First-principles data

* C (carbon) (space group No. 166), two-dimensional structure, 5L: rev-vdW-DF2 workfunction 4.45 eV; vs experiment: C (graphene monolayer, P63/mmc): work function 4.4 eV (monolayer, UPS)